We ran SevenNet-0 (machine-learned potential) on LiAg$_2$Cl$_6$ (P321, No. 150) and found that its volume is 24.1 Å³ per atom. When beta-Hg (I4/mmm) is calculated with r²SCAN (remark: doubtful: it relaxed to a cell whose proportions differ from the given one's by over 8%), the volume is 27.5 Å³ per atom. Measurements on Hg (P21/c) find a volume of 45.13 Å³/atom (diffraction). When Li2PbNAs (P4/mmm) (+1% biaxial strain in the (001) plane) is calculated with DFT-LDA, the volume is 15.5 Å³ per atom. When RuCu (P-6m2) is calculated with BLYP, the volume is 13.8 Å³ per atom. We ran DFT-LDA on ScGaAlN$_3$ (Imm2, No. 44) (ε$_{biax}$ = +2% in the (001) plane) and found that its volume is 9.8 Å³ per atom. When Bi$_3$Te$_2$Se (P3m1, No. 156) (ε$_{biax}$ = -1% in the (0001) plane) is calculated with GFN1-xTB (tight binding), the volume is 29.3 Å³ per atom. When PbSnSSe (Pmm2, No. 25) is calculated with PET-OMat-S (machine-learned potential), the volume is 28.2 Å³ per atom. When SrRuO$_3$ (Imma, No. 74) is calculated with r²SCAN, the volume is 12.1 Å³ per atom. In experiments on SrRuO3 (Pnma), the volume is 12.08 Å³/atom (diffraction).